First-principles data

MoSeTe (P63mc); rev-vdW-DF2; harmonic average of the effective mass of holes over crystal directions 1.158 m0; VRH shear modulus G 33.80 GPa; Young's modulus (Voigt–Reuss–Hill average) 81.45 GPa; stiffness matrix element C11 149.9 GPa; stiffness matrix element C12 35.37 GPa
CSi$_{3}$ (P3m1), +1% [0001] uniaxial strain, lateral dimensions fixed; TPSS; electronic density of states near the Fermi level (within about 0.2 eV) 0.224 states/eV per atom; average electron speed at the Fermi level 5.247 10⁵ m/s; E$_{strain}$ 1.445 meV per atom; uniaxial stress (tension positive) 3.162 GPa
NaCl-type LaTe; GGA-PBEsol; electronic density of states near the Fermi level (within about 0.2 eV) 0.679 states/eV per atom; average electron speed at the Fermi level 6.550 10⁵ m/s; VRH shear modulus G 23.19 GPa; Young's modulus (Voigt–Reuss–Hill average) 61.90 GPa; stiffness matrix element C11 161.3 GPa; stiffness matrix element C12 12.96 GPa
MnBiSbTe4, sheet, +2.4% biaxial strain in its plane; GGA-PBE; theoretical band gap 0.37 eV
ZrTaNb$_{4}$N$_{6}$ (P3m1); rSCAN; theoretical band gap 0.00 eV
PbGe3SeSTe2 (#6); GGA-PBE; mean bond length between the Pb site and its 6 nearest neighbours 3.131 Å
GaAlN$_{2}$ (P3m1), -0.8% (0001) biaxial strain; GGA-PBE (remark: without LO-TO splitting); highest phonon wavenumber at q = 0 (without LO–TO splitting) 691 cm⁻¹
BaH$_{2}$ (P4$_{2}$/mnm); MACE-MPA-0+D3(BJ) (machine-learned potential); formation energy from the elements -0.40 eV per atom; vs experimental value: BaH2 (distorted PbCl2 type, Pnma): formation enthalpy = -40.9 kcal/mol
Ca$_{3}$Ga$_{2}$O$_{5}$Cl$_{2}$ (I4/mmm), uniaxial strain ε = -1% along [110]; PBE+D3; theoretical band gap 2.57 eV
WSiC2 (P3m1), -0.5% biaxial strain in the (0001) plane; GGA-PBEsol; length of lattice vector a 3.077 Å; lattice parameter c 11.12 Å; theoretical density 8.594 g/cm3; mean nearest-neighbour distance 1.931 Å; minimum first-shell distance around W 2.006 Å; d$_{max}$ from W to its first coordination shell 2.098 Å
InAlAsSb (P3m1), +1.5% biaxial strain parallel to (10$\bar{1}$0), zero out-of-plane strain; DFT-LDA; E$_{strain}$ 5.105 meV per atom; mean in-plane stress (negative in compression) 1.910 GPa
TiNbSi4 (F222); GGA-PBE; formation energy from the elements -0.56 eV per atom
GaCdInO$_{4}$ (R3m), 7.5 GPa; GGA-PBEsol; length of lattice vector a 3.322 Å; lattice parameter c 26.77 Å; theoretical density 7.030 g/cm3; mean nearest-neighbour distance 2.007 Å
cubic TaC; DFT-LDA; electronic density of states near the Fermi level (within about 0.2 eV) 0.325 states/eV per atom; average electron speed at the Fermi level 9.344 10⁵ m/s
InGaP2 (Pmn21), +4.5% shear strain between [001] and [100]; HSE06@PBE; theoretical min. direct gap 1.687 eV; vs experimental value: unstrained InGaP2 (alloy, F-43m): band gap = 1.9 eV (295 K)
CoNi$_{2}$Cu$_{2}$ (R3m), -1% (0001) biaxial strain; GGA-PBEsol; electronic density of states near the Fermi level (within about 0.2 eV) 0.940 states/eV per atom; spin polarisation in the vicinity of the Fermi level -51.87 %; largest atomic spin magnetic moment 1.565 Bohr magnetons; E$_{strain}$ 2.993 meV per atom; mean in-plane stress (negative in compression) -4.495 GPa
Hf$_{2}$N (P4$_{2}$/mnm); GGA-PBEsol; average volume per atom 15.0 A^3/atom
InBPAs (R3m); GGA-PBEsol; formation energy from the elements 0.01 eV per atom
Ti$_{2}$TaC$_{2}$Si (P6$_{3}$mc), +1.5% (0001) biaxial strain; MACE-MPA-0 (machine-learned potential); E$_{strain}$ 6.342 meV per atom; mean in-plane stress (negative in compression) 5.400 GPa
AgCuNiAl (F$\bar{4}$3m); WC; theoretical band gap 0.00 eV
CrBr$_{2}$ (P$\bar{1}$); PBE+D3(BJ); d$_{max}$ from Cr to its first coordination shell 2.526 Å
CuAu-ordered AlGaAs2 (P-4m2), -1% uniaxial strain along [100]; DFT-LDA; E$_{strain}$ 0.824 meV per atom; uniaxial stress (tension positive) -1.181 GPa
YScAlN3 (C2/m), +1.2% uniaxial strain along [001]; MACE-MPA-0 (machine-learned potential); E$_{strain}$ 0.910 meV per atom; uniaxial stress (tension positive) 2.020 GPa
MgI$_{2}$O$_{6}$ (P2$_{1}$), under +4.5% shear between [010] and [001]; HSE06@PBE; theoretical min. direct gap 4.860 eV
SiSn (I$\bar{4}$m2), 4 GPa; r2SCAN meta-GGA; average volume per atom 20.5 A^3/atom
orthorhombic GdScO$_{3}$, +3% (001) biaxial strain; HSEsol; magnetization M 1.40 μB per atom
HfNbN$_{2}$ (C2); DFT-LDA (remark: doubtful: it includes the strain energy of another functional's geometry); formation energy from the elements -1.78 eV per atom
V5Fe5Si6 (Amm2); GGA-PBE; largest atomic spin magnetic moment 1.280 Bohr magnetons
1T-WSe$_{2}$; GFN1-xTB (tight binding); average volume per atom 18.1 A^3/atom; vs experimental value: WSe2 (P63/mmc): volume = 20.26 Å³/atom (diffraction)
CsRbClI (P4mm); GGA-PBEsol; length of lattice vector a 4.990 Å; lattice parameter c 7.519 Å; theoretical density 3.376 g/cm3; mean nearest-neighbour distance 3.384 Å; minimum first-shell distance around Rb 3.228 Å; d$_{max}$ from Rb to its first coordination shell 3.545 Å
Cu$_{2}$AuAl (Fm$\bar{3}$m), 2.5 GPa; GGA-PBE (remark: without LO-TO splitting); highest phonon wavenumber at q = 0 (without LO–TO splitting) 232 cm⁻¹
Ge$_{2}$SSe (Cc); rev-vdW-DF2; electron band mass 0.25 m0